Computed values

Q: What does PBE give for B4SbP3 (P-43m) (+3% biaxial strain in the (110) plane)?
A: The average volume per atom is 13.9 Å3/atom.

Task: estimate the PBEsol result for MgSiNSb (P3m1) (+2% [0001] uniaxial strain, lateral dimensions fixed).
Answer: calculated energy gap 0.00 eV

Q: What does AM05 give for BP (Fmm2)?
A: The DOS within ~0.2 eV of EF is 0.033 states/eV per atom.

Task: estimate the PBE result for Sc2BSi2 (I4/mmm).
Answer: average volume per atom 18.3 Å3/atom

When unstrained Zn3As2 (α) is measured, the band gap is 0.93 eV (298 K).
Task: estimate the PBE result for Zn3As2 (Ia-3) (+1% equibiaxial strain in (001)).
Answer: calculated energy gap 0.00 eV

Q: What does PBEsol give for Al3GaInSb5 (Imm2)?
A: The conduction-band effective mass is 0.05 m_0.

Task: estimate the PBE0@PBE result for a sheet of Sb4SeTe5 (+1% biaxial strain in its plane).
Answer: ionization potential (IP) 5.55 eV

Experiment gives YbTe (Fm-3m) a volume of 32.31 Å³/atom (diffraction).
Q: What does r2SCAN+rVV10 give for rock salt YbTe?
A: The average volume per atom is 30.9 Å3/atom.